DFT results

At the DFT (PBEsol) level, TaLaBa$_2$O$_6$ [P2$_1$/c] ((010) plane strained biaxially by +2.4%, remaining dimensions unchanged) shows a mean in-plane stress (negative in compression) of 6.485 GPa.

At the DFT (PBEsol) level, anatase-type zirconia shows a V/N of 14.2 Å³/atom. As measured, ZrO2 (P21/c) has a volume of 11.88 Å³/atom (diffraction).

At the DFT (r2SCAN) level, Mg$_4$HgSe$_2$Te$_3$ [R3m] (uniaxially strained by +0.8% along [11$\bar{2}$0]) shows a cell length c of 54.35 Å, a theoretical density of 4.473 g/cm^3, a nearest-neighbor distance averaged over all atoms of 2.698 Å, a shortest Hg–X distance (X in the first shell) of 2.683 Å, a d$_{max}$ from Hg to its first coordination shell of 2.800 Å and a ⟨ε$_⊥$⟩ of -0.269 %.

According to PBEsol+DMFT, InCoMn$_2$ [F$\bar{4}$3m] has a maximum dynamically screened moment of a d shell in the paramagnetic state of 3.288 Bohr magnetons and a largest instantaneous d-shell moment m$_{inst}$ of 3.505 Bohr magnetons.

According to Stillinger-Weber (force field), wurtzite CdS [P63mc] (-0.5% uniaxial strain along [1-100]) has an elastic strain energy of 0.205 meV atom⁻¹ and a uniaxial tensile stress (negative in compression) of -0.516 GPa.

According to r2SCAN+D4, 1T-silicon ditelluride (uniaxially strained by +2.4% along [1$\bar{1}$00]) has a N(E) within ~0.2 eV of E$_F$ of 0.399 states/eV per atom, a Fermi velocity averaged over the Fermi surface of 4.993 10⁵ m/s, an elastic strain energy of 2.584 meV atom⁻¹ and a uniaxial tensile stress (negative in compression) of 1.330 GPa.

According to DFT (r2SCAN), Au15AgSn4 [P4/mmm] (remark: without LO-TO splitting) has a highest-frequency Γ mode without LO–TO splitting of 138 cm^-1.

According to hybrid DFT (HSE06), cubic titanium disulfide [Fd$\bar{3}$m] (uniaxially strained by -1.6% along [001]) has a computed E$_g$ (direct) of 0.201 eV.

At the LAK level, Bi$_2$SrBaO$_6$ [Cm] shows a strong-absorption onset (α = 10 μm⁻¹) of 1.461 eV, a 589 nm reflectivity of 15.18 %, a n at 589 nm of 1.476, an optical constant k at λ = 589 nm of 0.911, a n at 193 nm of 2.228 and an optical constant k at λ = 193 nm of 0.986.

According to vdW-DF-cx, C$_{24}$H$_{28}$N$_2$O$_4$ [C2/c] (3 GPa) has a m$_h$* (harmonic average over directions) of 2.054 m0.

At the DFT (LDA) level, Ru$_3$LaB$_2$ [P6/mmm] shows a N(E) within ~0.2 eV of E$_F$ of 0.684 states/eV per atom.

According to GFN1-xTB (tight binding), Pb4CdTe5 [I4/mmm] has a V/N of 30.0 Å³/atom.

According to DFT (r2SCAN), CrAs$_2$ (chromium diarsenide) [Pnnm] (parallel (FM) spin order) has a largest single-site spin moment (m$_{max}$) of 1.982 Bohr magnetons.

At the vdW-DF-cx level, dry ice (carbon dioxide) shows an isotropic shear modulus μ (Hill approximation) of 4.91 GPa, an aggregate Young's modulus Y (VRH) of 12.87 GPa, a C11 of 14.79 GPa, a C12 of 9.51 GPa and a C44 of 7.44 GPa. In the lab, CO2 (Pa-3) shows a Young's modulus of 13.12 GPa (solid, 80 K).

At the SevenNet-l3i5 (machine-learned potential) level, BaCuSn3 [I4mm] shows an incompressibility of 43 GPa.

At the hybrid DFT (HSE06) level, TaLaMg$_2$O$_6$ [R$\bar{3}$] shows a computed E$_g$ (direct) of 5.950 eV, an isotropic shear modulus μ (Hill approximation) of 84.55 GPa, an aggregate Young's modulus Y (VRH) of 216.3 GPa, a C11 of 288.7 GPa, a C12 of 115.3 GPa and a C13 of 93.92 GPa.

According to LDA+U, Co$_3$HoB$_2$ [P6/mmm] has a largest single-site spin moment (m$_{max}$) of 3.942 Bohr magnetons. In the lab, Co3HoB2 (phase not stated) shows an ordered moment of 5.08 μB (for Ho, 4.5 K, neutron diffraction).

At the r2SCAN+rVV10 level, Zr2PbB [R-3m] shows a V/N of 19.8 Å³/atom.

At the DFT (PBEsol) level, NiPd$_2$Sc [P4/mmm] (AFM, alternating (110) planes) shows a V/N of 14.3 Å³/atom.

At the DFT (r2SCAN) level, Cu$_4$Ag$_3$Rh [P2/m] shows a computed electronic band gap of 0.00 eV.

According to hybrid DFT (HSE06), TiTaSi [P4/nmm] has a N(E) within ~0.2 eV of E$_F$ of 0.385 states/eV per atom.

According to PET-MAD-S 1.6 (machine-learned potential), In$_5$PdY$_3$ [P$\bar{6}$2m] (uniaxial [1$\bar{1}$00] strain of +1.5%, laterally clamped) has an elastic strain energy of 2.099 meV atom⁻¹ and a uniaxial tensile stress (negative in compression) of 1.904 GPa.

According to SCAN, Cu$_3$Pt$_2$Mo$_3$ [R32] has a computed electronic band gap of 0.00 eV.

According to OFR2, RuKO$_3$ [P2$_1$/c] (remark: doubtful) has a largest single-site spin moment (m$_{max}$) of 0.607 Bohr magnetons.

According to PET-OMAD-S (machine-learned potential), HfB12 [Fm-3m] has a V/N of 7.6 Å³/atom.

At the DFT (r2SCAN) level, LiS$_8$ [Cm] (1.5 GPa) shows a N(E) within ~0.2 eV of E$_F$ of 0.195 states/eV per atom.

According to hybrid DFT (HSE06), α-silver gallium oxide (uniaxially strained by -0.8% along [0001]) (remark: doubtful) has a m$_h$* (harmonic average over directions) of 0.690 m0.

At the revTPSS level, Sn$_2$CdNa$_6$ [C2/m] shows a computed electronic band gap of 0.00 eV.

According to DFT (r2SCAN), Ni$_2$Co$_3$Ir [Amm2] has a V/N of 11.4 Å³/atom.

According to PBEsol+D3(BJ), GaSe (gallium selenide) [F$\bar{4}$3m] has a formation enthalpy of -0.11 eV atom⁻¹. In experiments on GaSe (phase not stated), the formation enthalpy is -0.759 eV/atom (298 K, combustion calorimetry).

According to HSE06+D3(BJ), C22H25Br2NO2S2Ge [P-1] has a computed electronic band gap of 2.55 eV.

According to MACE-MPA-0 (machine-learned potential), SnZnLi$_2$S$_4$ [P$\bar{4}$2c] has a lowest q = 0 optical phonon frequency ν$_{opt}$ (minus sign if imaginary) of 73.82 cm^-1.